DFT results

rutile magnesium fluoride in P42/mnm, tetragonal, (001) plane strained biaxially by -3% by optB88-vdW (remark: doubtful: the differences between the cells may be largely numerical noise or rounding; without LO-TO splitting) -> highest-frequency Γ mode without LO–TO splitting 540 1/cm [measured: unstrained MgF2 (rutile, P42/mnm): highest zone-centre phonon 511.2 cm⁻¹ (single crystal, 300 K, Raman spectroscopy)]
Y2Mg2O5 in P63/mmc, hexagonal by PBEsol (remark: without LO-TO splitting) -> highest-frequency Γ mode without LO–TO splitting 661 1/cm
Al3Ru2La3 in C2/m, monoclinic by PBEsol (remark: without LO-TO splitting) -> highest-frequency Γ mode without LO–TO splitting 338 1/cm
ZnUBa2O6 in Fm-3m, cubic, (001) plane strained biaxially by +4.5% by PBEsol (remark: without LO-TO splitting) -> highest-frequency Γ mode without LO–TO splitting 731 1/cm [measured: unstrained ZnUBa2O6 (Fm-3m): highest zone-centre phonon 762 cm⁻¹ (powder, Raman)]
PdPtCo2 in P4/mmm, tetragonal by PBEsol (remark: without LO-TO splitting) -> highest-frequency Γ mode without LO–TO splitting 262 1/cm
SbPOCl8 in Pnma, orthorhombic, at 1 gigapascals by rVV10 (remark: without LO-TO splitting) -> highest-frequency Γ mode without LO–TO splitting 1086 1/cm
NiRuVHf in P4mm, tetragonal by SevenNet-l3i5 (machine-learned potential) (remark: without LO-TO splitting) -> highest-frequency Γ mode without LO–TO splitting 262 1/cm
Pt9Pd3Sc2Mg2 in Fmm2, orthorhombic by PET-OMAD-S (machine-learned potential) (remark: without LO-TO splitting) -> highest-frequency Γ mode without LO–TO splitting 284 1/cm
C12H20CoN2O12 in C2/m, monoclinic, at 1 gigapascals by rVV10 (remark: without LO-TO splitting) -> highest-frequency Γ mode without LO–TO splitting 3364 1/cm
C8H7BrO2 in P-1, at 8 GPa by r2SCAN+D3(BJ) (remark: without LO-TO splitting) -> highest-frequency Γ mode without LO–TO splitting 3278 1/cm
V8CrFe3 in C2/m by MACE-MPA-0 (machine-learned potential) (remark: without LO-TO splitting) -> highest-frequency Γ mode without LO–TO splitting 247 1/cm
Hf3PdNi2 in P4/mmm by HSE06 (remark: without LO-TO splitting) -> highest-frequency Γ mode without LO–TO splitting 152 1/cm
InGeTe2 in P4/mmm, tetragonal by SevenNet-0 (machine-learned potential) (remark: without LO-TO splitting) -> highest-frequency Γ mode without LO–TO splitting 95 1/cm
Ir2Nb3Zr3 in Pmm2, orthorhombic by PET-OMat-S (machine-learned potential) (remark: without LO-TO splitting) -> highest-frequency Γ mode without LO–TO splitting 278 1/cm
La2CaO4 in Fd-3m, cubic by SevenNet-0 (machine-learned potential) (remark: without LO-TO splitting) -> highest-frequency Γ mode without LO–TO splitting 455 1/cm
NpS2 in P4/nmm by PBEsol (remark: without LO-TO splitting) -> highest-frequency Γ mode without LO–TO splitting 297 1/cm
Zn12Mn in Im-3, cubic by SevenNet-l3i5 (machine-learned potential) (remark: without LO-TO splitting) -> highest-frequency Γ mode without LO–TO splitting 226 1/cm
C3H5AuClN in P21/m, monoclinic by r2SCAN+D3(BJ) (remark: without LO-TO splitting) -> highest-frequency Γ mode without LO–TO splitting 3141 1/cm
NiVLu2O6 in R-3, rhombohedral by MACE-MPA-0 (machine-learned potential) (remark: without LO-TO splitting) -> highest-frequency Γ mode without LO–TO splitting 673 1/cm
NiCo2TiSi4 in Pm, monoclinic by SevenNet-0 (machine-learned potential) (remark: without LO-TO splitting) -> highest-frequency Γ mode without LO–TO splitting 417 1/cm
VTa2Hf3N6 in P3m1, trigonal by SevenNet-l3i5 (machine-learned potential) (remark: without LO-TO splitting) -> highest-frequency Γ mode without LO–TO splitting 772 1/cm
Ti2ScBa3O9 in P-3m1, trigonal by MACE-MPA-0 (machine-learned potential) (remark: without LO-TO splitting) -> highest-frequency Γ mode without LO–TO splitting 663 1/cm
Pb4SnCGe4 in I-4m2, tetragonal by SevenNet-l3i5 (machine-learned potential) (remark: without LO-TO splitting) -> highest-frequency Γ mode without LO–TO splitting 388 1/cm
Mn6Mo2CrSi3 in C2/m, monoclinic by PBEsol (remark: without LO-TO splitting) -> highest-frequency Γ mode without LO–TO splitting 382 1/cm